HfSn2O6 in P-31m was studied in r2SCAN, where its calculated band gap equals 3.66 eV.
CuNiO2 in Pmmm, orthorhombic (+1% axial strain in the [010] direction) was studied in HSE06, where its mean density of states in a window of roughly ±0.4 eV centred on EF equals 0.197 states/eV per atom.
S in P21/c (-3.6% uniaxial strain along [001]) was studied in optPBE-vdW, where its calculated direct band gap equals 2.461 eV.
CaInVF6 in P312, trigonal was studied in r2SCAN, where its E_form equals -3.22 eV/atom.
Within r2SCAN, YCo2P2 in I4/mmm, tetragonal (remark: without LO-TO splitting) is found to have a highest Γ-point phonon frequency of 383 cm-1.
ScCa2TaO6 in Fm-3m was studied in TPSS, where its E_form equals -3.13 eV/atom.
Sn4GaS8 in F-43m, cubic was studied in r2SCAN, where its density equals 4.324 g/cc, its average nearest-neighbor distance equals 2.489 Å, its lattice parameter along the a axis equals 10.72 Å and its average nearest-neighbor distance at the 6-coordinate Sn site equals 2.671 Å.
Ba2Sr4N3H3 in C2/m, monoclinic was studied in HSE03, where its calculated band gap equals 2.42 eV.
Sb6TeSe3 in Pm, monoclinic ((100) biaxial strain, ε = +3.6%) was studied in r2SCAN, where its lattice parameter along the a axis equals 7.122 Å, its lattice parameter b equals 4.328 Å, its unit-cell edge length c equals 10.70 Å, its density equals 5.837 g/cc, its average nearest-neighbor distance equals 2.886 Å and its shortest Se–neighbor distance in the first coordination shell equals 2.783 Å.
CoNi2Ga in P4/mmm, tetragonal (-3% biaxial strain in (001), no Poisson relaxation) was studied in PBEsol, where its mean density of states in a window of roughly ±0.2 eV centred on EF equals 1.052 states/eV per atom, its average Fermi velocity equals 2.238 10⁵ m/s, its spin polarization near the Fermi level equals -48.68 %, its maximum local spin moment equals 1.066 Bohr magnetons, its strain-induced change in total energy equals 29.30 meV per atom and its average of the two in-plane principal stresses (tension taken as positive) equals -15.53 GPa.
Within r2SCAN, Ca6SnSiO2 in P4/mmm, tetragonal ((110) biaxial strain, ε = +1.2%) is found to have a lattice strain perpendicular to the (110) planes of -0.531 %.
Within r²SCAN+rVV10, LaPdCuZn in R3m, rhombohedral (-1.5% biaxial strain in (0001), no Poisson relaxation) is found to have a mean density of states in a window of roughly ±0.2 eV centred on EF of 0.565 states/eV per atom, an average Fermi velocity of 5.193 10⁵ m/s, a strain-induced change in total energy of 5.828 meV per atom and an average of the two in-plane principal stresses (tension taken as positive) of -3.268 GPa.
Within MACE-MPA-0 (machine-learned potential), Sn5Ge2C3 in R3m, rhombohedral (remark: without LO-TO splitting) is found to have a highest Γ-point phonon frequency of 898 cm-1.
In2Al2PAs3 in Cmmm, orthorhombic (8 GPa) was studied in r2SCAN, where its calculated band gap equals 0.00 eV.
TiSn2S3Se3 in R3, rhombohedral was studied in PBEsol0, where its calculated band gap equals 1.42 eV.
Within HLE16, Ga5N3O3 in Pmm2, orthorhombic (in the unit cell of Al5N3O3) is found to have a calculated direct band gap of 2.769 eV.
Within TPSS, Bi2AsSeCl in I-4m2, tetragonal is found to have a mean density of states in a window of roughly ±0.2 eV centred on EF of 0.094 states/eV per atom.
Within PBEsol, ScAl4N5 in Immm, orthorhombic (-3.6% biaxial strain in (001), no Poisson relaxation) is found to have a hole effective mass (harmonic mean over directions) of 0.521 m_e, a 50th-percentile optical transition energy of 8.619 eV and an average of the two in-plane principal stresses (tension taken as positive) of -26.93 GPa.
Cd5BeSe4Te2 in P3m1 was studied in r2SCAN, where its calculated direct band gap equals 0.549 eV.
Within LDA (VWN), VSn2Se6 in P-31m (remark: not the ground state; doubtful) is found to have a mean density of states in a window of roughly ±0.2 eV centred on EF of 0.500 states/eV per atom.
Within AM05, TiTaRe3 in Fmm2, orthorhombic (10 GPa) is found to have a mean density of states in a window of roughly ±0.2 eV centred on EF of 0.607 states/eV per atom.
Within HSE06+D3(BJ), ZrVS2Se2 in P-6m2, hexagonal is found to have a mean atomic volume of 20.0 Å3/atom.
Within r2SCAN, ZrRuSi in P-62m, hexagonal (+4.5% strain along the [11-20] axis, no transverse cell relaxation) is found to have a real refractive index (193 nm) of 1.968 and a k at 193 nm of 1.912.
SrAuSn2 in Cmcm, orthorhombic (+2% axial strain in the [100] direction) was studied in PBEsol, where its mean atomic volume equals 27.2 Å3/atom.
Within PBEsol+DMFT, TiAuTl2 in P4/mmm, tetragonal is found to have a calculated band gap of 0.00 eV.
Within PET-OMat-S (machine-learned potential), Pd6Si in P4/mmm, tetragonal is found to have a mean atomic volume of 15.4 Å3/atom.
Within rMS-RPBEl, YZn4In in Cmmm, orthorhombic is found to have a mean density of states in a window of roughly ±0.2 eV centred on EF of 0.300 states/eV per atom.
Within PBE0-1/3, Zn3Se2Te in I-4m2 (+3% uniaxial strain along [100], other dimensions held) is found to have a calculated direct band gap of 2.992 eV and a 50th-percentile optical transition energy of 7.092 eV.
Ba4Pd4Li3AgZn4 in R3m was studied in PET-OMat-S (machine-learned potential), where its B0 equals 36 GPa.
ZnS in P3m1, trigonal (2 GPa) was studied in PBEsol (remark: without LO-TO splitting), where its highest Γ-point phonon frequency equals 349 cm-1. Measurements on ZnS (F-43m) at ambient pressure find a highest zone-centre phonon of 277 cm⁻¹ (Raman scattering at room temperature).
PtNi7 in P-6m2 was studied in PBEsol+DMFT, where its long-time d-shell moment in the paramagnet (maximum over sites) equals 0.433 Bohr magnetons, its max. d-shell μ_inst equals 1.049 Bohr magnetons and its effective mass enhancement equals 2.240.
Within SevenNet-l3i5 (machine-learned potential), AuAlTeSe in P4mm, tetragonal is found to have a mean atomic volume of 23.3 Å3/atom.